Simulation summary

r²SCAN gives Cd2Au4Sm (#139) an energy of formation of -0.6 eV/atom.

r²SCAN gives InRh5Ba3 (#166) a density of 8.99 g/cm³, an energy above competing phases of 47 meV/atom, a cohesive energy of 4.21 eV/atom and a states at Fermi level of 0.53 per eV per atom.

HSE gives α-GaPO4 a calculated band gap of 6.6 eV. Experiment gives it a band gap of 7.1 eV.

r²SCAN predicts that sinoite (Si2ON2) has a bulk modulus of 136 GPa, a shear modulus of 102 GPa and a Young's modulus of 244 GPa. When it is measured, the shear modulus is 92 GPa (ceramic, hot-pressed) and the Young's modulus is 222 GPa (ceramic, hot pressed with 5 wt% MgO, 99% dense).